Computed values

According to GFN1-xTB (tight binding), SiGe in P63/mmc has an atomic volume of 19 Å^3/atom.
At the EAM (force field) level, MoAl3 in I4/mmm (+0.8% uniaxial strain along [110]) (remark: doubtful: it relaxed to a cell whose proportions differ from the given one's by over 8%) shows an atomic volume of 17 Å^3/atom. In experiments on unstrained MoAl3 (Cm), the volume is 15.11 Å³/atom (diffraction).
According to GFN1-xTB (tight binding), AlIn6P7 in R3m has an atomic volume of 26 Å^3/atom.
At the RPBE level, TaScBa2O6 in Pmm2 shows an effective mass of electrons of 0.49 m_0.
According to r²SCAN+rVV10, GaAl3Sb2As2 in Fmm2 (remark: doubtful) has an effective mass of electrons of 0.16 m_0.
At the LAK level, SnInTe2 in P4/mmm shows an electronic density of states near the Fermi level (within about 0.2 eV) of 0.396 states/eV per atom and an average Fermi velocity of 6.068 10⁵ m/s.
At the PBE level, ordered Hf0.25Ti0.75O2 in P2/m (remark: doubtful) shows an effective mass of electrons of 0.88 m_0.
According to PBEsol, Pd2Ni2GeSi3 in Pm has a shortest center-to-vertex distance in the Pd coordination polyhedron of 2.327 Å and a maximum first-shell Pd–neighbour separation r_max of 2.852 Å.
At the HSEsol level, MgGeO2 in Cm shows a calculated Eg^dir of 2.722 eV.
At the PBE+U level, an atomically thin sheet of CoCl2 shows a magnetization M of 1.0 μB per atom.
At the PBE+D3(BJ) level, WSSe in P-3m1 shows a unit-cell edge length a of 3.216 Å, a unit-cell edge length c of 12.47 Å, a calculated density of 8.768 g cm⁻³, an average nearest-neighbour interatomic distance of 2.452 Å, a shortest center-to-vertex distance in the S coordination polyhedron of 2.413 Å and a maximum first-shell S–neighbour separation r_max of 2.413 Å.
At the HSE06 level, ordered Sn0.5Ge0.5Se in Pmn21 (-1.5% biaxial strain in the (010) plane) shows a calculated electronic band gap of 0.5 eV.
According to PBE, InScO3 in R32 has an effective mass of electrons of 0.35 m_0.
At the PBE+D3(BJ) level, BiSb3S2Te4 in R3m (-2.4% biaxial strain in the (001) plane) shows a unit-cell edge length a of 4.080 Å, a unit-cell edge length c of 59.18 Å, a calculated density of 6.708 g cm⁻³, an average nearest-neighbour interatomic distance of 2.898 Å, a shortest center-to-vertex distance in the S coordination polyhedron of 2.700 Å and a maximum first-shell S–neighbour separation r_max of 2.755 Å.
At the PBE level, CdY2P2Br2 in R3m shows a calculated electronic band gap of 0.4 eV.
According to PBEsol+D3(BJ)+SOC, ordered InAs0.5Sb0.5 in P-4m2 has a formation energy of 0.0 eV per atom.
According to PBE+D3(BJ), ZnSn2CdO4 in Pmm2 (at 6 GPa) has an electronic density of states near the Fermi level (within about 0.2 eV) of 0.115 states/eV per atom.
At the PBE level, TiAl2PbO6 in I-42m (at 20 GPa) shows a mh* (harmonic average over directions) of 0.742 m_0.
At the PBEsol level, VNbSi2 in Pmmm shows a calculated density of 5.897 g cm⁻³, an average nearest-neighbour interatomic distance of 2.537 Å, a unit-cell edge length a of 3.383 Å, a cell length b of 3.781 Å, a unit-cell edge length c of 4.403 Å and an average of the 12 shortest interatomic distances from the V site of 2.738 Å.
At the PET-OMAD-S (machine-learned potential) level, Ru2CTe in Pmn21 (+0.8% biaxial strain in the (001) plane) shows a strain energy per atom of 1.255 meV/atom and a ⟨σ∥⟩ (tension positive) of 1.746 GPa.
According to SCAN, Re4Y2SiGeC2 in Amm2 (at 6 GPa) has an electronic density of states near the Fermi level (within about 0.2 eV) of 0.456 states/eV per atom.
At the PBEsol level, Pt2Si in I4/mmm (+3.6% biaxial strain in the (110) plane) shows a unit-cell edge length a of 3.964 Å, a unit-cell edge length c of 6.165 Å, a calculated density of 14.36 g cm⁻³, an average nearest-neighbour interatomic distance of 2.511 Å, a shortest center-to-vertex distance in the Pt coordination polyhedron of 2.511 Å and a maximum first-shell Pt–neighbour separation r_max of 3.083 Å. In experiments on unstrained Pt2Si (tetragonal, I4/mmm), a = 3.93, c = 5.91 Å. In experiments on unstrained Pt2Si (α, ZrH2 type, I4/mmm), the density is 15.196 g/cm³ (at 34 at.% Si, X-ray density).
At the bond-order (force field) level, ordered Cd0.5Zn0.5Te in P-4m2 (-1.5% uniaxial strain along [100], other dimensions held) shows a strain energy per atom of 1.356 meV/atom and an applied uniaxial stress (σ > 0 for tension) of -0.956 GPa.
According to r2SCAN, TiZr2HfO8 in C222 (-0.8% uniaxial strain along [001]) has an atomic volume of 13 Å^3/atom.
According to r2SCAN, CrW2O9 in P4/mmm (on the lattice of W2MoO9) has a magnetization M of 0.0 μB per atom.
According to r2SCAN, Al2FeB6 in R-3m has an electronic density of states near the Fermi level (within about 0.2 eV) of 0.188 states/eV per atom, a spin polarization near EF of -6.22 % and a max. atomic spin moment ms of 2.399 μB.
At the Tersoff (force field) level, GeSi2 in C2/m (+1.5% biaxial strain in the (001) plane) shows a min. optical phonon freq. at Γ (imag. as negative) of 151.2 cm^-1.
At the PBEsol level, AlIn2As3 in P3m1 (-1% uniaxial strain along [1-100]) shows an atomic volume of 26 Å^3/atom.
At the PBE level, MgCdZnTe3 in P3m1 shows a unit-cell edge length a of 4.543 Å, a unit-cell edge length c of 11.20 Å, a calculated density of 4.851 g cm⁻³, an average nearest-neighbour interatomic distance of 2.759 Å, a shortest center-to-vertex distance in the Mg coordination polyhedron of 2.796 Å and a maximum first-shell Mg–neighbour separation r_max of 2.813 Å.
According to rev-vdW-DF2, SnTaZrSe6 in P3m1 has a calculated electronic band gap of 0.0 eV.
According to HSE06, ordered Ge2.5Sn0.5N4 in Pm (+0.5% biaxial strain in the (100) plane) has a calculated electronic band gap of 2.7 eV.
According to PET-OMat-S+D3(BJ) (machine-learned potential), Hf2ZrS6 in C2/m (-1.5% biaxial strain in the (001) plane) has an atomic volume of 21 Å^3/atom.